Simulation summary

HSE06 hybrid DFT gives Al₄CoGe₂Sc₂ (100) (#139) (6.0 Å film) a DOS within ~0.2 eV of EF of 0.341 states/eV per atom.
DFT (PBEsol) predicts that Cu₃FrNa₂P₂ (#166) has an effective mass of electrons of 0.12 m_e.
DFT (PBEsol) predicts that BaSi₂ (010) (#12) (4.2 Å film) has a mean nearest-neighbor separation of 2.606 Å, a slab thickness between the outermost nuclei of 2.750 Å and a minimum atomic pair distance r_min of 2.279 Å.
r2SCAN meta-GGA predicts that a Fe dopant on an Al site (site 2 of 2) in Al₄C₅Zr₂ (#166) (1 in 12) has a length of lattice vector a of 3.339 Å, a lattice parameter c of 40.65 Å, a doped-site bond distance d_avg, averaged over the 4 nearest neighbours of 1.936 Å and a ΔV_atom/V_atom of -1.133 %.
DFT (PBEsol) predicts that BCNa (11-20) (#194) (7.0 Å film) has a conduction band minimum below the vacuum level of 1.98 eV.
As measured, ClK (Fm-3m) has a volume of 31.15 Å³/atom (diffraction). AM05 gives rock-salt ClK (#225) an average volume per atom of 32.2 A^3/atom.
rVV10 predicts that ordered WSe₀.₅Te₁.₅ (#10) has an average volume per atom of 25.3 A^3/atom.
r2SCAN meta-GGA predicts that a neutral vacant Ti site (site 1 of 3) in ordered TiPtGe₀.₄Si₀.₆ (#44) (30-atom cell) has an average displacement of first-nearest-neighbor atoms away from the defect site of -0.067 Å and a largest displacement of a host atom of 0.091 Å.
r2SCAN meta-GGA gives Mo₄Nb₅ (101) (#139) (12.1 Å film) a DOS within ~0.2 eV of EF of 0.857 states/eV per atom.
r2SCAN meta-GGA gives a free-standing 2D crystal of ordered ScSBr₀.₅I₀.₅ a length of lattice vector a of 3.846 Å, a cell parameter along the b axis of 5.086 Å and a thickness t measured between outermost atomic centres of 6.059 Å.
DFT (PBEsol) predicts that NiRh₅Ta₂ (#55) has a DOS within ~0.4 eV of EF of 0.642 states/eV per atom.
r2SCAN meta-GGA gives a Ni dopant on an Al site in Al₆Ge₅ (#167) (1 in 24) a ΔE_sub of 0.88 eV.
DFT (PBEsol) predicts that a neutral P vacancy (next to 2 Al and 2 In) in InAlP2 (Aem2) (32-atom cell, from the pure elements) has a ΔEf of 3.13 eV.
HSE03+SOC predicts that Ge₂TaTi₂ (100) (#127) (13.5 Å film) has a calculated band gap of 0.00 eV.
MS1 gives a (001) thin film of F₆GaNb (about 13 Å thick (on the ordered crystal's own axes)) an ionisation energy of 7.40 eV.
HSE06 hybrid DFT predicts that ordered Cd₀.₂Hg₀.₄Zn₀.₄Se (100) (#119) (8.3 Å film) has a mean nearest-neighbor separation of 2.514 Å, a slab thickness between the outermost nuclei of 7.036 Å and a minimum atomic pair distance r_min of 2.411 Å.
r2SCAN meta-GGA gives the (010) surface of Mg2AgInS4 (Cm) (4.1 Å film) a surface formation energy of 0.46 J m-2.
MACE-MPA-0 (machine-learned potential) predicts that Ba₂NSbZn (#11) has an average volume per atom of 28.9 A^3/atom.
DFT-LDA predicts that a Ru dopant on a Mo site in rhombohedral B₂Mo (1 in 8) has a DOS within ~0.4 eV of EF of 0.290 states/eV per atom.
r2SCAN meta-GGA gives TaW₃ (010) (#71) (6.7 Å film) a mean nearest-neighbor separation of 2.720 Å, a slab thickness between the outermost nuclei of 4.544 Å and a minimum atomic pair distance r_min of 2.690 Å.
r2SCAN meta-GGA predicts that AuBaCaClO₂ (#10) has an enthalpy of formation of -2.30 eV/atom.
DFT (PBEsol) gives a (100) thin film of S₃Sr (about 13 Å thick, with Te for the outermost S) a conduction band minimum below the vacuum level of 3.98 eV.
As measured, KZnP (P63/mmc) has a volume of 24.48 Å³/atom (diffraction). HSE06 hybrid DFT predicts that KZnP (P63/mmc) has an average volume per atom of 24.7 A^3/atom.
PET-MAD-S 1.6 (machine-learned potential) gives AuCuInY (#216) an isotropic aggregate VP of 3.365 km s⁻¹, a polycrystalline shear wave velocity of 1.526 km s⁻¹ and a ΘD (elastic) of 189.6 K.